Simulation summary

At the HSE level, the neutral point defect V_S (site 3 of 3) in Sn3TiS4Te4 (space group Cm, #8) (supercell size: 24 atoms) shows a computed largest Eg near the Fermi energy of 0.390 eV and a computed gap between the highest occupied and lowest unoccupied levels of 0.390 eV. According to LDA, a sheet of WMo4S4Se6 has a computed largest Eg near the Fermi energy of 1.687 eV and a computed gap between the highest occupied and lowest unoccupied levels of 1.687 eV. According to HSE, delafossite CuInO2 (space group R-3m) has a computed largest Eg near the Fermi energy of 1.681 eV and a computed gap between the highest occupied and lowest unoccupied levels of 1.681 eV. At the LDA level, NaTl2AlF6 (space group Fm-3m) shows a computed largest Eg near the Fermi energy of 4.228 eV and a computed gap between the highest occupied and lowest unoccupied levels of 4.228 eV. According to BEEF-vdW, Ga substituting for Sn (site 1 of 2) in Sn2PtS3Se3 (space group P3m1) (12.5% Ga) (remark: doubtful: it relaxed to a cell whose proportions differ from the given one's by over 8%) has a computed largest Eg near the Fermi energy of 0.300 eV and a computed gap between the highest occupied and lowest unoccupied levels of 0.000 eV. According to B1WC, Bi2Ca4O (space group I4/mmm, #139) has a computed largest Eg near the Fermi energy of 1.643 eV and a computed gap between the highest occupied and lowest unoccupied levels of 1.643 eV. At the r²SCAN level, Pb7Se4Te3 (space group Cm, #8) shows a computed largest Eg near the Fermi energy of 0.779 eV and a computed gap between the highest occupied and lowest unoccupied levels of 0.779 eV. According to HSE, a neutral O vacancy (next to 1 Ge and 2 Hf) in Hf2TiGeO8 (space group P2/m) (24-atom cell) has a computed largest Eg near the Fermi energy of 2.228 eV and a computed gap between the highest occupied and lowest unoccupied levels of 2.228 eV. At the LDA+U level, the point defect Ca_Pb in PbUO4 (space group Pbcm, #57) (site fraction 1/4) shows a computed largest Eg near the Fermi energy of 2.490 eV and a computed gap between the highest occupied and lowest unoccupied levels of 2.490 eV. At the EV93 level, a sheet of MnPt3O8 shows a computed largest Eg near the Fermi energy of 1.301 eV and a computed gap between the highest occupied and lowest unoccupied levels of 1.301 eV. According to PBEsol+U, Ir2SrP2 (space group P32, #145) has a computed largest Eg near the Fermi energy of 0.344 eV and a computed gap between the highest occupied and lowest unoccupied levels of 0.344 eV. At the GGA-PBEsol level, HgCd4SeTe4 (space group I-4, #82) shows a computed largest Eg near the Fermi energy of 0.298 eV and a computed gap between the highest occupied and lowest unoccupied levels of 0.298 eV. According to r²SCAN, the point defect Mg_Li (site 2 of 5) in Li4TeO5 (space group P-1, #2) (site fraction 1/16) has a computed largest Eg near the Fermi energy of 3.097 eV and a computed gap between the highest occupied and lowest unoccupied levels of 0.000 eV. At the r²SCAN level, Ga4Al2P5As (space group P3m1) shows a computed largest Eg near the Fermi energy of 1.607 eV and a computed gap between the highest occupied and lowest unoccupied levels of 1.607 eV. At the HSE06+D3(BJ) level, the point defect Sn_As in Sb3AsSe6 (space group P21/m, #11) (site fraction 1/4) shows a computed largest Eg near the Fermi energy of 0.595 eV and a computed gap between the highest occupied and lowest unoccupied levels of 0.000 eV. According to PBE0, the point defect In_Sn in SnCdNa2Br6 (space group R3, #146) (site fraction 1/4) (remark: doubtful) has a computed largest Eg near the Fermi energy of 1.510 eV. At the vdW-DF-cx level, the point defect Sb_As in aluminum arsenate (space group P21, #4) (site fraction 1/8) shows a computed largest Eg near the Fermi energy of 3.963 eV and a computed gap between the highest occupied and lowest unoccupied levels of 3.963 eV. According to HSE, a neutral O vacancy (next to 1 Mn and 2 Sc) in Sc2MnTeO8 (space group Cmmm) (24-atom cell) has a computed largest Eg near the Fermi energy of 2.706 eV, a computed gap between the highest occupied and lowest unoccupied levels of 2.706 eV, a cell spin magnetic moment of 8 μ_B and a largest local spin magnetic moment μ_spin of 3.490 μ_B. At the HSE level, Ta2Y5LaO14 (space group C2/m, #12) (far configuration) shows a computed largest Eg near the Fermi energy of 5.278 eV, a computed gap between the highest occupied and lowest unoccupied levels of 5.278 eV and a pair interaction energy (negative = attractive) of -0.030 eV. At the HSE level, ZnCe2BaS5 (space group I4/mcm, #140) (remark: doubtful) shows a computed largest Eg near the Fermi energy of 1.593 eV. According to r2SCAN+D3(BJ), the point defect Cl_I in HfBr2I2 (space group P-1, #2) (site fraction 1/12) has a computed largest Eg near the Fermi energy of 2.767 eV and a computed gap between the highest occupied and lowest unoccupied levels of 2.767 eV. At the HSE level, the point defect Ca_Te in tellurium trioxide (space group R-3c, #167) (site fraction 1/8) shows a computed largest Eg near the Fermi energy of 0.952 eV, a computed gap between the highest occupied and lowest unoccupied levels of 0.000 eV, a cell spin magnetic moment of 4 μ_B and a largest local spin magnetic moment μ_spin of 0.513 μ_B. In the lab, undoped TeO3 (VF3-type rhombohedral (phase I, beta-TeO3), R-3c) shows a band gap of 3.25 eV (powder). According to r2SCAN+rVV10, chromium pentafluoride (space group Pbcm, #57) (remark: doubtful) has a computed largest Eg near the Fermi energy of 1.061 eV. At the HSE level, NaBiHf2O6 (space group C2/m) shows a computed largest Eg near the Fermi energy of 4.391 eV and a computed gap between the highest occupied and lowest unoccupied levels of 4.391 eV. At the GGA-PBEsol level, Si substituting for Al (site 2 of 2) in Ga2Al3P5 (space group C2) (1 in 9) shows a computed largest Eg near the Fermi energy of 1.380 eV and a computed gap between the highest occupied and lowest unoccupied levels of 0.000 eV. At the HSE06+D3 level, Zr2SnS6 (space group P-3m1) shows a computed largest Eg near the Fermi energy of 1.874 eV and a computed gap between the highest occupied and lowest unoccupied levels of 1.874 eV. At the HSE level, the point defect Pt_Cu in stannite HgCu2GeS4 (space group I-42m, #121) (doped with 25% platinum) shows a computed largest Eg near the Fermi energy of 0.248 eV and a computed gap between the highest occupied and lowest unoccupied levels of 0.000 eV. In the lab, undoped HgCu2GeS4 (high-temperature orthorhombic, Pmn21) shows a band gap of 1.6 eV. According to r2SCAN+rVV10, the point defect Mo_Cr in Cr2MnSrO8 (space group P-3, #147) (site fraction 1/6) (remark: not the ground state) has a computed largest Eg near the Fermi energy of 1.091 eV and a computed gap between the highest occupied and lowest unoccupied levels of 1.091 eV. At the HSE level, K substituting for Bi (site 2 of 2) in rhombohedral BaBiO3 (space group R-3) (1 in 8) shows a computed largest Eg near the Fermi energy of 0.836 eV and a computed gap between the highest occupied and lowest unoccupied levels of 0.000 eV. At the GW (G0W0 from r2SCAN) level, the point defect S_O (next to 3 Ca and 3 Mg) in MgCa2O3 (space group P-3m1, #164) (site fraction 1/12) shows a computed largest Eg near the Fermi energy of 5.989 eV and a computed gap between the highest occupied and lowest unoccupied levels of 5.989 eV. According to HISS, LiZnCl3 (space group Cmc21) has a computed largest Eg near the Fermi energy of 6.620 eV and a computed gap between the highest occupied and lowest unoccupied levels of 6.620 eV. At the r²SCAN level, Zn at the B position (site 2 of 5) in Al2B5N7 (space group R3m) (x_Zn = 5%) shows a computed largest Eg near the Fermi energy of 2.797 eV and a computed gap between the highest occupied and lowest unoccupied levels of 0.000 eV.